At the DFT-PBEsol level, HfTiTaSn [P4mm, no. 99] shows a volume of 19 Å³ per atom.
At the DFT (LDA) level, NaLi2Sb [Amm2] shows a volume of 28 Å³ per atom.
As measured, CaCO3 (R-3c) has a volume of 12.20 Å³/atom (diffraction). According to DFT-r2SCAN, calcite CaCO3 [R-3c] has a volume of 12 Å³ per atom.
According to HSE12s, Sr4GeS5 [I4, no. 79] (at 2 gigapascals) has a volume of 25 Å³ per atom.
At the SevenNet-0 (machine-learned potential) level, WNi2 [Immm] (+1% biaxial strain in the (001) plane) shows a volume of 13 Å³ per atom.
At the DFT-HSE06 level, MgPb5SSe5 [P2/m, no. 10] shows a volume of 27 Å³ per atom.
According to DFT-r2SCAN, InAgCu2Sn8 [I4/mmm] has a volume of 25 Å³ per atom.
At the DFT-r2SCAN level, Ga3Al4P3As4 [R3m, no. 160] shows a volume of 22 Å³ per atom.
At the DFT-HSE06 level, Ti2GaN [R3m] shows a volume of 13 Å³ per atom.
According to DFT-HSE06, InGa6P7 [R3m] has a volume of 21 Å³ per atom.
According to DFT-PBEsol, Cu2Al2SeS3 [Pm] has a volume of 23 Å³ per atom.
According to r²SCANh+SOC, BaCaBeSb2 [Cmc21] has a volume of 30 Å³ per atom.